1. Ca2CdSO6 [R-3]: SCAN+rVV10 mean electron mass 0.48 electron masses
2. PbGe2Te3 [Cm], biaxially strained by -1% in the (001) plane: LDA volume 28 Å³ per atom
3. ordered Mg0.5Hg0.5S [I41/amd]: GGA-PBEsol energy of formation -0.7 eV per atom
4. TaGaCo2 [I4/mmm]: GGA-PBEsol volume 13 Å³ per atom [expt.: TaGaCo2 (Fm-3m): volume = 12.99 Å³/atom (diffraction)]
5. polar orthorhombic HfO2 [Pca21]: GGA-PBEsol calculated smallest direct gap 4.559 eV [expt.: HfO2 (phase not stated): smallest direct gap = 5.9 eV]
6. PbGe3Si2N8 [R-3m]: GLLB-SC mean electron mass 0.32 electron masses
7. ordered LiSn0.5Ge0.5SeS [Fmm2]: AM05 volume 22 Å³ per atom
8. MgB2GeO6 [R-3]: MACE-MPA-0 (machine-learned potential) volume 9 Å³ per atom
9. ordered PbS0.2Se0.4Te0.4 [R3m]: LDA (remark: doubtful: the gap is so narrow that the bands may be inverted) hole mass (harmonic mean over directions) 0.090 m_e
10. MgAl2O4 [Imma]: r²SCAN lowest optical phonon at the zone centre (negative if imaginary) 237.7 cm⁻¹, mean lattice thermal conductivity at 300 K 47.50 W/(m K), mean lattice thermal conductivity at 300 K with a single isotope of each element 48.38 W/(m K) [expt.: MgAl2O4 (spinel, Fd-3m): thermal conductivity = 0.15 W/(cm K) (single crystal, 298 K)]
11. InSrN [P4/nmm]: PET-MAD-S 1.6 (machine-learned potential) volume 21 Å³ per atom
12. Co6AlP4 [P-6m2]: r²SCAN+rVV10 calculated band gap 0.0 eV
13. ZnAgPt2 [P4/mmm]: rMS-RPBEl density of states within about 0.2 eV of the Fermi level 0.332 states/eV per atom
14. ordered Mg1.5Zn0.5PtSi [P3m1]: WC density of states within about 0.2 eV of the Fermi level 0.284 states/eV per atom
15. MgCuZn3O5 [Imm2]: HSE06 largest spin moment on one atom 0.812 μB
16. ZnSrSi3 [I4mm]: PET-OMAD-S (machine-learned potential) volume 19 Å³ per atom